Simulation summary

Within HSE12, CaLaPTe (R3m) is found to have a calculated minimum direct band gap of 2.323 eV and a directional harmonic mean hole mass ⟨1/mh*⟩⁻¹ of 0.357 mₑ.
Within r2SCAN, alpha-UO3 (P-3m1) is found to have a volume of 12.8 Å³/atom. As measured, UO3 (Pm-3m) has a volume of 17.82 Å³/atom (diffraction).
Within r2SCAN+rVV10, a neutral Sr vacancy in Li2SrAsH (Cmcm) (40-atom cell) (remark: doubtful: the moment doesn't fit the electron count, so bands are partly filled on this k-mesh) is found to have a calculated largest energy gap near the Fermi level of 1.742 eV and a calculated E_LUMO − E_HOMO of 0.000 eV.
Within HSE06, a (0 1 0) slab of Bi2InS4Cl (C2/m) (5.8 Å thick) is found to have a surface energy γ of 0.48 J/m^2.
Within BLYP, a (1 1 0) slab of La2Ni (C2/m) (10.5 Å thick) is found to have a workfunction of 1.43 eV.
Within r2SCAN-L, a (10-11) slab of Ta10Ge7 (P-31m) (8.4 Å thick) (remark: doubtful: it includes the strain energy of another functional's geometry) is found to have a surface energy γ of 1.69 J/m^2.
Within SevenNet-l3i5 (machine-learned potential), the neutral oxygen self-interstitial in K3BiO4 (P-1) (pure-element reservoirs, 32-atom supercell) is found to have a defect formation enthalpy ΔHf of 0.47 eV.
A (0 0 1) slab of Pt4Cu5 (I4/mmm) (5.7 Å thick) was studied in GAM, where its average DOS within approximately ±0.2 eV of the Fermi level equals 0.855 states/eV per atom.